We ran r2SCAN on delafossite CuInO2 (R-3m) and found that its density is 6.39 g/cm³ and its cohesive energy is 4.32 eV/atom.
When BiAl3Te6 (P21/c) is calculated with r²SCAN+rVV10, the density is 4.97 g/cm³, the energy above competing phases is -5 meV/atom and the cohesive energy is 3.35 eV/atom.
When the (1 1 1) surface plane of Na$_4$CdOF$_4$ (P4/nmm, tetragonal) is calculated with r2SCAN, the surface energy is 0.50 J/m².
We ran r2SCAN on the (0001) surface plane of MnCuP (R$\bar{3}$m, rhombohedral) and found that its surface energy is 0.55 J/m².
When BaMn$_3$Se$_4$ (P3$_1$21, trigonal) is calculated with r2SCAN, the calculated least direct gap is 2.25 eV.
In experiments on Li3RuO4 (P2/c), the volume is 8.96 Å³/atom (293 K, diffraction). When Li3RuO4 (P2/c) is calculated with r2SCAN, the volume is 8.9 Å³ per atom.
We ran r²SCAN+rVV10 on CuAuO(SeO$_3$) (P$\bar{1}$, triclinic) and found that its density is 6.64 g/cm³, its energy above competing phases is 67 meV/atom and its cohesive energy is 3.72 eV/atom.
We ran r2SCAN on the (10$\bar{1}$1) surface plane of Nb$_2$MnFe$_3$ (P6$_3$/mmc, hexagonal) and found that its surface energy is 2.62 J/m².
When Ni$_6$Pd$_9$In (P4/mmm, tetragonal) is calculated with r2SCAN, the density is 10.81 g/cm³, the energy above competing phases is 54 meV/atom, the cohesive energy is 4.29 eV/atom and the states at Fermi level is 1.08 per eV per atom.
We ran r2SCAN on BaZn$_2$AsP (Pnma, orthorhombic) and found that its net magnetic moment is 0.00 μB per atom.
When ScNi2Ge2 (I4/mmm) is calculated with r2SCAN, the volume is 14.9 Å³ per atom.
We ran r2SCAN on Sr$_2$ZnSeO$_6$ (R$\bar{3}$, rhombohedral) and found that its net magnetic moment is 0.00 μB per atom.
We ran r2SCAN on the (112) surface of La8Fe4Ti4SiAs3N12 (P4mm) and found that its surface energy is 1.18 J/m².
We ran HSE06 on SrB2O3(OH)2 (P21) and found that its calculated band gap is 7.20 eV.
We ran r²SCAN+rVV10 on Pt$_2$O$_2$(SeO$_3$) (Cmcm, orthorhombic) and found that its formation energy is -0.61 eV per atom.
When La$_2$Ge$_2$VN$_5$ (P$\bar{4}$2$_1$m, tetragonal) is calculated with PET-MAD, harmonic, on a structure that the potential relaxed and DFT didn't, the lowest optical phonon at Γ (negative if imaginary) by a learned potential is 77 cm⁻¹, the highest phonon at Γ without the LO shift by a learned potential is 841 cm⁻¹, the lowest phonon among the waves that double the cell (negative if imaginary) by a learned potential is 48 cm⁻¹, the most imaginary phonon (negative, or 0 if there is none) by a learned potential is 0 cm⁻¹, the top of the phonon spectrum by a learned potential is 842 cm⁻¹ and the mean phonon frequency by a learned potential is 342 cm⁻¹.
When Y$_2$Zn$_2$O$_5$ (P2$_1$/c, monoclinic) is calculated with r2SCAN, the calculated band gap is 2.77 eV.
When ordered ZnSnAs$_{1.5}$P$_{0.5}$ (Cc, monoclinic) is calculated with r²SCAN+rVV10, the formation energy is -0.25 eV per atom.
We ran r2SCAN on PdB3 (P-1) and found that its energy above competing phases is 52 meV/atom and its states at Fermi level is 0.11 per eV per atom.
We ran HSE06 on CaNiScO4 (P2/c) and found that its formation energy is -2.58 eV per atom.
When Ir$_4$Si$_3$ (R$\bar{3}$m, rhombohedral) is calculated with r2SCAN, the formation energy is -0.66 eV per atom.
We ran r²SCAN+rVV10 on Ir$_2$WO$_7$ (P$\bar{1}$, triclinic) and found that its formation energy is -1.45 eV per atom.
When WOI$_2$ (R$\bar{3}$, rhombohedral) is calculated with r²SCAN+rVV10, the volume is 28.7 Å³ per atom.
When SrW$_2$O$_7$ (P1, triclinic) is calculated with r2SCAN, the density is 6.57 g/cm³, the energy above competing phases is 39 meV/atom, the cohesive energy is 6.38 eV/atom and the states at Fermi level is 0.08 per eV per atom.
When the (0 1 0) surface plane of Ho$_2$Rh$_3$Ge$_5$ (Ibam, orthorhombic) is calculated with r2SCAN, the work function is 4.16 eV.
We ran r2SCAN on NiAlGe$_2$ (P4/nmm, tetragonal) (no spin) and found that its formation energy is -0.20 eV per atom.
When TaNiAs (Pnma, orthorhombic) is calculated with r2SCAN, the formation energy is -0.45 eV per atom.
When La$_2$SnO$_4$ (C2/c, monoclinic) is calculated with r²SCAN+rVV10, the formation energy is -3.10 eV per atom.
We ran r²SCAN+rVV10 on Cr$_3$TeSe$_2$ (P6$_3$/mmc, hexagonal) and found that its volume is 20.3 Å³ per atom.
When SnSb$_2$Te (R$\bar{3}$m, rhombohedral) is calculated with r²SCAN+rVV10, the net magnetic moment is 0.00 μB per atom.
We ran r2SCAN on SrZr2NbN5 (P21/c) and found that its density is 5.32 g/cm³ and its cohesive energy is 6.33 eV/atom.
Experimentally, Co (hexagonal, P63/mmc) has a bulk modulus of 190.4 GPa (single crystal, 298 K, Reuss value from single-crystal elastic constants). When dhcp Co is calculated with r2SCAN, the bulk modulus is 223 GPa.